ZrS [P4/nmm], +6.75% shear strain between [100] and [001] by r2SCAN (remark: doubtful: the cells may differ in a second way, such as a distortion that only some of them made, so their differences needn't come from the stated change) → D(E) averaged from about 0.2 eV below to about 0.2 eV above EF 0.479 states/eV per atom, ⟨vF⟩ 4.834 10⁵ m/s, orientationally averaged unscreened plasma frequency 4.777 eV, direction-averaged ρλ 13.26 10⁻¹⁶ Ω m², strain energy -0.177 meV atom⁻¹, shearing stress 2.117 GPa
MoSi2-type Ti2Pd, biaxial ε∥ = -0.75%, (001) plane by vdW-DF-cx → D(E) averaged from about 0.2 eV below to about 0.2 eV above EF 0.632 states/eV per atom, ⟨vF⟩ 4.147 10⁵ m/s
W2CSi [P-6m2] by PBE → D(E) averaged from about 0.2 eV below to about 0.2 eV above EF 0.327 states/eV per atom, ⟨vF⟩ 4.786 10⁵ m/s
Cu3Au-type Pt3In, -1.5% biaxial strain parallel to (001), zero out-of-plane strain by LDA → D(E) averaged from about 0.2 eV below to about 0.2 eV above EF 0.689 states/eV per atom, ⟨vF⟩ 4.201 10⁵ m/s, strain energy 12.42 meV atom⁻¹, direction-averaged in-plane stress σip (positive for tension) -8.656 GPa
HfN [Fm-3m], on the lattice of HfC by r2SCAN → D(E) averaged from about 0.2 eV below to about 0.2 eV above EF 0.327 states/eV per atom, ⟨vF⟩ 10.37 10⁵ m/s, orientationally averaged unscreened plasma frequency 8.802 eV, direction-averaged ρλ 6.942 10⁻¹⁶ Ω m² [expt.: HfN (Fm-3m): plasma energy = 8.01 eV (film, 295 K, Drude-Lorentz fit to published optical spectra)]
delta-Al3Ni2 [P-3m1] by r2SCAN → D(E) averaged from about 0.2 eV below to about 0.2 eV above EF 0.236 states/eV per atom, orientationally averaged unscreened plasma frequency 5.381 eV, basal-plane Drude plasma energy ħω_p 5.785 eV, ωp ∥ c 4.465 eV, direction-averaged ρλ 14.27 10⁻¹⁶ Ω m², (ρλ)_ab 12.30 10⁻¹⁶ Ω m²
Mo2CAl [P-6m2], in the Mo2CSi lattice by r2SCAN → D(E) averaged from about 0.2 eV below to about 0.2 eV above EF 0.515 states/eV per atom, ⟨vF⟩ 3.749 10⁵ m/s, orientationally averaged unscreened plasma frequency 4.374 eV, basal-plane Drude plasma energy ħω_p 4.978 eV, ωp ∥ c 2.801 eV, direction-averaged ρλ 11.14 10⁻¹⁶ Ω m²
kotulskite (PdTe) by PBE → D(E) averaged from about 0.2 eV below to about 0.2 eV above EF 0.506 states/eV per atom, ⟨vF⟩ 5.747 10⁵ m/s
AuCu3-type LaPd3 by PBE → D(E) averaged from about 0.2 eV below to about 0.2 eV above EF 0.257 states/eV per atom, ⟨vF⟩ 7.260 10⁵ m/s
HfZr2C3 [I4/mmm], in the HfTa2C3 lattice by PBEsol → D(E) averaged from about 0.2 eV below to about 0.2 eV above EF 0.130 states/eV per atom, ωp ∥ c 3.404 eV, direction-averaged ρλ 27.48 10⁻¹⁶ Ω m², (ρλ)_ab 27.45 10⁻¹⁶ Ω m², out-of-plane (c-axis) ρλ product 27.54 10⁻¹⁶ Ω m²
rock-salt ZrC [Fm-3m] by optB88-vdW → D(E) averaged from about 0.2 eV below to about 0.2 eV above EF 0.151 states/eV per atom, ⟨vF⟩ 5.606 10⁵ m/s
TiP-type ZrAs [P6_3/mmc], biaxial ε∥ = +1%, (0001) plane by PBEsol → D(E) averaged from about 0.2 eV below to about 0.2 eV above EF 0.316 states/eV per atom, strain energy 2.266 meV atom⁻¹, direction-averaged in-plane stress σip (positive for tension) 1.766 GPa
ZrTaC2 [P-6m2], on the lattice of ZrWC2 by r2SCAN → D(E) averaged from about 0.2 eV below to about 0.2 eV above EF 0.519 states/eV per atom, ⟨vF⟩ 3.818 10⁵ m/s, orientationally averaged unscreened plasma frequency 4.962 eV, basal-plane Drude plasma energy ħω_p 4.525 eV, ωp ∥ c 5.738 eV, direction-averaged ρλ 9.569 10⁻¹⁶ Ω m²
cubic Laves phase CaPt2 by PBE → D(E) averaged from about 0.2 eV below to about 0.2 eV above EF 0.702 states/eV per atom
AlB2-type ScB2 by r2SCAN → D(E) averaged from about 0.2 eV below to about 0.2 eV above EF 0.281 states/eV per atom, ⟨vF⟩ 6.315 10⁵ m/s
Ti2CuAl [I4/mmm] by PBE → D(E) averaged from about 0.2 eV below to about 0.2 eV above EF 1.165 states/eV per atom, ⟨vF⟩ 3.125 10⁵ m/s
NiAs-type ScTe [P63/mmc], -2.4% uniaxial strain along [0001] by PBEsol → D(E) averaged from about 0.2 eV below to about 0.2 eV above EF 0.737 states/eV per atom, ⟨vF⟩ 3.521 10⁵ m/s, orientationally averaged unscreened plasma frequency 3.137 eV, basal-plane Drude plasma energy ħω_p 2.750 eV, ωp ∥ c 3.795 eV, direction-averaged ρλ 18.76 10⁻¹⁶ Ω m²
sobolevskite (PdBi), in the PdTe lattice by PBE → D(E) averaged from about 0.2 eV below to about 0.2 eV above EF 0.452 states/eV per atom, ⟨vF⟩ 8.643 10⁵ m/s
Pd2AgSn [P-6m2], in the Au2AgSn lattice by vdW-DF-cx → D(E) averaged from about 0.2 eV below to about 0.2 eV above EF 0.371 states/eV per atom, ⟨vF⟩ 6.573 10⁵ m/s
ZrC2 [P6/mmm] by SCAN → D(E) averaged from about 0.2 eV below to about 0.2 eV above EF 0.291 states/eV per atom, ⟨vF⟩ 8.647 10⁵ m/s
BeTaSi [P6_3/mmc], in the BeHfSi lattice by PBEsol → D(E) averaged from about 0.2 eV below to about 0.2 eV above EF 0.358 states/eV per atom
RuNiGe2 [P4/mmm] by PBEsol → D(E) averaged from about 0.2 eV below to about 0.2 eV above EF 0.507 states/eV per atom, ⟨vF⟩ 4.210 10⁵ m/s, Hill-averaged shear modulus GH 46.64 GPa, Young's modulus (Voigt–Reuss–Hill average) 129.5 GPa, C11 282.6 GPa, C12 142.6 GPa
δ′-NbN by revPBE → D(E) averaged from about 0.2 eV below to about 0.2 eV above EF 0.197 states/eV per atom, ⟨vF⟩ 4.749 10⁵ m/s
HgZnAs [F-43m] by WC → D(E) averaged from about 0.2 eV below to about 0.2 eV above EF 0.584 states/eV per atom, ⟨vF⟩ 7.157 10⁵ m/s